CdI2-type CoBr2 by rev-vdW-DF2 → bulk modulus 24 GPa; vs observed: bulk modulus = 24.9 GPa
ZrIr in Pm-3m by r²SCAN → ΔH_f -0.84 eV per atom
AuBe5-type Ni5Zr in F-43m by r²SCAN → lattice constant a 6.646 Å; vs observed: a = 6.702 Å (C15b)
Ni3TeO6 in R3 by HSEsol → lattice constant a 5.054 Å, lattice parameter c 13.649 Å; vs observed: a = 5.109, c = 13.767 Å (292 K, X-ray diffraction)